Computed values

Rb2CuTaS4 (Fddd), start: r²SCAN / G0W0@r2SCAN / least direct gap by G0W0 from r2SCAN: 3.94 eV / excess of the least direct gap over the band gap by G0W0 from r2SCAN: 0.17 eV
Mg2HgZnS4 (Pmn2_1, orthorhombic) / the Wannier-Mott model (on r2SCAN's masses and permittivity) (remark: by the Wannier-Mott model) / theoretical binding energy of the exciton that the optical gap counts: 0.09 eV
SrAu2SiSe4 (I222) / r2SCAN+rVV10 (remark: with spin-orbit coupling) / energy above competing phases: 60 meV/atom
CuV2(PO4)3 (R-3c, rhombohedral) / r2SCAN+U / bulk modulus: 137 GPa
NaCaMnO4 (Pnma, orthorhombic) / r2SCAN+U, quasi-harmonic to first order / mean linear thermal expansion at 300 K by r2SCAN+U: 12.7 10⁻⁶/K / mean linear thermal expansion from 300 to 1000 K by r2SCAN+U: 14.3 10⁻⁶/K / mean Grüneisen parameter at 300 K by r2SCAN+U: 1.12 / thermal pressure coefficient at 300 K by r2SCAN+U: 2.53 MPa/K
YMoC2 (Pnma, orthorhombic) / DFT-PBEsol / density: 6.84 g/cm³ / energy above competing phases: 37 meV/atom / states at Fermi level: 0.38 per eV per atom
BaZn(BO3)F (P-6, hexagonal) / r2SCAN+rVV10 / shear modulus: 32 GPa / Young's modulus: 88 GPa
Sr5Bi2O2 (P4/mmm, tetragonal) / strained cells' stresses (r2SCAN) / longitudinal modulus, as AMSET was given it: 81 GPa
ordered inverse spinel MgGa2O4(001) slab (P4_122, tetragonal) / DFT-r2SCAN (remark: may be polar) / surface energy: 2.25 J/m2
HgGaSbTe (R3m) / HSEsol / energy of formation: -0.24 eV/atom
Gd4O4Se3 (Amm2, orthorhombic) / DFT-HSE06 / theoretical least direct gap: 2.08 eV; vs lab value: Gd4O4Se3 (C2/m): band gap = 1.46 eV (powder, diffuse reflectance)
TiSn2O4 (P42/mbc) / r2SCANh / volume: 15.3 Å³/atom